{"formula": "tetragonal Fe4AsPCl2", "sg": "P4mm", "case": "(001) biaxial strain, ε_∥ = +3%, ε_⊥ = 0", "xc": "PBE+D3(BJ)", "DOS within ~0.4 eV of E_F [states/eV per atom]": 0.715, "degree of spin polarisation around E_F [%]": -13.57, "maximum spin magnetic moment on a single atom [μB]": 2.350, "avg. in-plane stress (+ = tension) [GPa]": 4.429}
{"formula": "trigonal Al2TaTi5C4", "sg": "P3m1", "case": "-1.2% isotropic strain within the (0001) plane", "xc": "r2SCAN", "DOS within ~0.4 eV of E_F [states/eV per atom]": 0.315, "elastic strain energy [meV/atom]": 4.983, "avg. in-plane stress (+ = tension) [GPa]": -5.058}
{"formula": "tetragonal PdNi", "sg": "P4mm", "xc": "PBE", "DOS within ~0.4 eV of E_F [states/eV per atom]": 1.410, "degree of spin polarisation around E_F [%]": -60.94, "maximum spin magnetic moment on a single atom [μB]": 0.827}
{"formula": "rhombohedral Fe2MnSi", "sg": "R-3m", "case": "-3% isotropic strain within the (11-20) plane", "xc": "PBE", "remark": "doubtful", "DOS within ~0.4 eV of E_F [states/eV per atom]": 0.732, "maximum spin magnetic moment on a single atom [μB]": 2.464, "elastic strain energy [meV/atom]": 31.83, "avg. in-plane stress (+ = tension) [GPa]": -16.44}
{"formula": "hexagonal Fe6NbGe6", "sg": "P6/mmm", "case": "in the ferromagnetic phase", "xc": "PBE", "DOS within ~0.4 eV of E_F [states/eV per atom]": 0.862, "degree of spin polarisation around E_F [%]": -23.49, "maximum spin magnetic moment on a single atom [μB]": 2.002, "experiment": "Fe6NbGe6 (P6/mmm): ordered moment = 2.05 μB (for Fe, 2 K, powder neutron diffraction)"}
{"formula": "cubic AuMn", "sg": "Pm-3m", "xc": "r2SCAN", "DOS within ~0.4 eV of E_F [states/eV per atom]": 0.375, "maximum spin magnetic moment on a single atom [μB]": 4.158, "experiment": "AuMn (phase not stated): ordered moment = 4.6 μB (for Mn, neutron diffraction)"}
{"formula": "NbZrO4", "sg": "Pmn21", "xc": "PBE", "DOS within ~0.4 eV of E_F [states/eV per atom]": 0.402}
{"formula": "MoSe3", "sg": "Imma", "xc": "PBEsol", "DOS within ~0.4 eV of E_F [states/eV per atom]": 0.635}
{"formula": "monoclinic CoFeB2", "sg": "P2_1/m", "xc": "PBE", "DOS within ~0.4 eV of E_F [states/eV per atom]": 0.700, "degree of spin polarisation around E_F [%]": -48.98, "maximum spin magnetic moment on a single atom [μB]": 1.054}
{"formula": "cubic Pa3Sb4", "sg": "I-43d", "case": "uniaxially strained by -1% along [110]", "xc": "r2SCAN", "DOS within ~0.4 eV of E_F [states/eV per atom]": 2.200, "elastic strain energy [meV/atom]": 0.927, "uniaxial stress (+ tensile, − compressive) [GPa]": -1.159}
{"formula": "trigonal CoIrRu", "sg": "P3m1", "case": "+2% strain along [11-20], no Poisson relaxation", "xc": "AM05", "DOS within ~0.4 eV of E_F [states/eV per atom]": 1.239, "maximum spin magnetic moment on a single atom [μB]": 1.378}
{"formula": "orthorhombic Ta3CN2", "sg": "Amm2", "case": "+2.25% strain along [010], no Poisson relaxation", "xc": "rev-vdW-DF2", "DOS within ~0.4 eV of E_F [states/eV per atom]": 0.235}
{"formula": "rhombohedral NiCoVSi3", "sg": "R3m", "case": "uniaxially strained by +1.2% along [0001]", "xc": "BLYP", "DOS within ~0.4 eV of E_F [states/eV per atom]": 0.570}
{"formula": "tetragonal Cr3W2Ta3N4", "sg": "P4mm", "xc": "PBEsol", "DOS within ~0.4 eV of E_F [states/eV per atom]": 0.385}
{"formula": "trigonal Nb3ZrHf2N6", "sg": "P3m1", "case": "(0001) biaxial strain, ε_∥ = +2%, ε_⊥ = 0", "xc": "WC", "DOS within ~0.4 eV of E_F [states/eV per atom]": 0.395}
{"formula": "monoclinic NiTi7Si8", "sg": "Pm", "case": "-1.2% isotropic strain within the (001) plane", "xc": "r2SCAN", "DOS within ~0.4 eV of E_F [states/eV per atom]": 0.519, "elastic strain energy [meV/atom]": 3.690, "avg. in-plane stress (+ = tension) [GPa]": -3.395}